Calculated properties

ZrGaGe (space group Cmcm) by DFT (r2SCAN) => magnetization M 0.00 μB/atom
silver cadmium aluminum telluride (AgCdAlTe3) (space group I-42d), (001) surface plane by DFT (r2SCAN) => E_surf 0.34 J m⁻²
Ca2Ti3O8 (space group C2/m), (100) surface, atoms: as cut, against: water by band alignment (HSE06, as a correction to r²SCAN+rVV10) => HSE06 driving force for photocatalytic H₂ evolution at pH 7 5.85 eV, band-edge overpotential for oxygen evolution χ(O₂) at pH 7 (HSE06) -2.66 eV, min(HER margin, OER margin) at pH = 7 from HSE06 -2.66 eV
(010) intermetallic Cu21Ag19 surface (space group P1) by RPBE => E_surf 0.78 J m⁻²
hafnium niobium carbide (HfNb2C2) (space group Immm), (001) surface plane by r²SCAN+rVV10 => workfunction 2.87 eV
(110) Ga2SiTe surface (space group I-42d) by DFT (r2SCAN) => IP 4.97 eV
Li3TaO4 (space group P2/c) by hybrid DFT (HSE06) => computed smallest direct gap 6.18 eV; vs experimental value: Li3TaO4 (alloy, Fm-3m): smallest direct gap = 4.95 eV (diffuse reflectance)
copper arsenide (Cu3As) (space group P63/mmc) by DFT (r2SCAN) => cell volume per atom 12.8 Å^3/atom; vs experimental value: Cu3As (P-3c1): volume = 13.48 Å³/atom (diffraction)